Hf₂Ti₂AlN₃ [P3̄m1, trigonal], P = 4 GPa
functional: PBEsol
volume per atom: 12.0 A^3/atom

AlBNP [P6̄m2, hexagonal], (0001) plane strained biaxially by -1%
functional: PBE+D3(BJ)
elastic strain energy: 5.493 meV atom⁻¹
mean in-plane stress σ_∥ (positive = tensile): -6.374 GPa

Zr₂VRu₃Si₃ [Amm2, orthorhombic], shear strain of +3.6% between the [100] and [010] directions
functional: PBE
remark: doubtful: differences from other cells or methods may come from unequal k-meshes, smearings or other settings
largest on-site spin moment: 0.961 μ_B

ZrCl₄ [P2/c, monoclinic], (010) plane strained biaxially by -2.4%
functional: PBE+D3(BJ)
longest Zr–X distance (X = first-shell neighbor): 2.684 Å
(010) out-of-plane strain: 2.062 %

TaWS₃Se, sheet, uniaxial strain ε_yy = -1%, y in-plane and ⊥ shortest lattice vector
functional: PBEsol
theoretical bandgap: 0.00 eV

NbWTe₄ [P3̄m1, trigonal]
functional: rev-vdW-DF2
theoretical density: 8.362 g/cm^3
average nearest-neighbor distance: 2.770 Å
unit-cell edge length a: 3.598 Å
c-axis length: 27.89 Å
mean Te-site bond distance (CN = 3): 2.771 Å

TiSiO₄ [P2₁, monoclinic]
functional: MACE-MPA-0 (machine-learned potential)
arithmetic mean of the Voigt and Reuss shear moduli: 19.89 GPa
Young's modulus (Voigt–Reuss–Hill average): 39.80 GPa
ν_VRH: 0.001
longitudinal wave speed c_L in a polycrystal: 4.303 km s⁻¹
polycrystalline transverse sound velocity: 3.042 km s⁻¹
Debye temperature from elastic constants: 374.5 K

CaPd₂As₂ [I4/mmm, tetragonal], (001) plane strained biaxially by -3%
functional: PBEsol
volume per atom: 18.1 A^3/atom

HfNbN₂ [P4/mmm, tetragonal]
functional: PBE
near-Fermi-level density of states (DOS, window half-width ≈ 0.2 eV): 0.432 states/eV per atom

In₈SeSTe₆ [Cmm2, orthorhombic], +1.5% uniaxial strain parallel to [010]
functional: HSE06
theoretical bandgap: 0.44 eV

Bi2O2Se [I4/mmm], +1.2% biaxial strain in the (110) plane
functional: HSE06@PBE
theoretical bandgap: 1.16 eV

BaSrTi₂O₆ [P4/mmm, tetragonal]
functional: PBEsol
remark: doubtful
hole effective mass (harmonic mean over directions): 1.143 mₑ

ordered Ga₀.₅Al₀.₅N [Pm, monoclinic], (100) plane strained biaxially by -0.75%
functional: PBE
theoretical bandgap: 1.83 eV

Hf₃Cu₄As₂ [P6̄2m, hexagonal]
functional: LAK
remark: doubtful: it includes the strain energy of another functional's geometry
ΔH_f: -0.44 eV per atom

Al2PAs [R3m]
functional: WC
hole effective mass (harmonic mean over directions): 0.273 mₑ

Sn₄Si₄C₅Ge₃ [P3m1, trigonal], P = 3 GPa
functional: rev-vdW-DF2
unit-cell edge length a: 3.410 Å
c-axis length: 26.56 Å
theoretical density: 5.372 g/cm^3
average nearest-neighbor distance: 2.088 Å
shortest center-to-vertex distance in the Ge coordination polyhedron: 2.267 Å
longest Ge–X distance (X = first-shell neighbor): 2.712 Å

NiAs-type MnSe
functional: PBE
remark: without LO-TO splitting
highest phonon wavenumber at q = 0 (without LO–TO splitting): 195 cm^-1

cubic CaTiO₃ [Pm3̄m, cubic], P = 2.5 GPa
functional: SevenNet-l3i5 (machine-learned potential)
volume per atom: 11.6 A^3/atom
experiment: CaTiO3 (Pnma) at ambient pressure: volume 11.18 Å³/atom (298 K, diffraction)

Nd₂O₂Se [P3̄m1, trigonal]
functional: PBEsol
volume per atom: 18.4 A^3/atom
experiment: volume 19.12 Å³/atom (diffraction)

In₂GaP₃ [P3m1, trigonal]
functional: GFN1-xTB (tight binding)
arithmetic mean of the Voigt and Reuss shear moduli: 29.59 GPa
Young's modulus (Voigt–Reuss–Hill average): 77.83 GPa
single-crystal elastic constant C11: 111.5 GPa
single-crystal elastic constant C12: 49.00 GPa
single-crystal elastic constant C13: 45.63 GPa
single-crystal elastic constant C33: 129.3 GPa

AlN [F4̄3m, cubic]
functional: rSCAN
remark: without LO-TO splitting
highest phonon wavenumber at q = 0 (without LO–TO splitting): 669 cm^-1
experiment: AlN (F-43m): highest zone-centre phonon 646 cm⁻¹ (film, infrared spectroscopic ellipsometry)

InAl₂GaAs₃Sb [P1, triclinic], P1 ordered phase, 54% dissimilar pairs
functional: r2SCAN
theoretical density: 4.725 g/cm^3
average nearest-neighbor distance: 2.498 Å
unit-cell edge length a: 7.240 Å
lattice parameter b: 8.338 Å
c-axis length: 8.339 Å

delta′-NbN [P63/mmc], +1.6% biaxial strain in the (0001) plane, other dimensions held
functional: PBE
lowest ω_opt(Γ) (< 0 if imaginary): 152.1 cm^-1

HgZn3Se4 [P3m1]
functional: Stillinger-Weber (force field)
arithmetic mean of the Voigt and Reuss shear moduli: 25.20 GPa
Young's modulus (Voigt–Reuss–Hill average): 66.54 GPa
single-crystal elastic constant C11: 104.3 GPa
single-crystal elastic constant C12: 47.43 GPa
single-crystal elastic constant C13: 40.08 GPa
single-crystal elastic constant C33: 92.73 GPa

Bi₂FeAlO₆ [Pmm2, orthorhombic]
functional: LDA
remark: not the ground state
net magnetic moment μ: 0.50 μB per atom

ordered MoS₁.₅Se₀.₅ [P3̄m1, trigonal], shear strain of +1.5% between the [11̄00] and [112̄0] directions
functional: GFN1-xTB (tight binding)
average electron effective mass: 0.90 mₑ

InAlAs2 [P-3m1]
functional: PBEsol
lowest ω_opt(Γ) (< 0 if imaginary): 88.02 cm^-1

WC-type VN
functional: LDA
avg. Fermi velocity v_F: 2.493 10⁵ m/s

HgBa₂CdO₄ [P4/mmm, tetragonal]
functional: RPBE
remark: doubtful: it includes the strain energy of another functional's geometry
ΔH_f: -1.59 eV per atom

Ge2Si [I-4m2], +1% biaxial strain in the (110) plane
functional: r2SCAN
hole effective mass (harmonic mean over directions): 0.118 mₑ
elastic strain energy: 1.856 meV atom⁻¹
mean in-plane stress σ_∥ (positive = tensile): 1.504 GPa

rock-salt ScN [Fm-3m], -2.25% biaxial strain in the (001) plane
functional: PBEsol
elastic strain energy: 19.03 meV atom⁻¹
mean in-plane stress σ_∥ (positive = tensile): -12.54 GPa

NiCl₂, sheet, strained -1.2% along both in-plane axes
functional: r2SCAN
electron affinity: 4.89 eV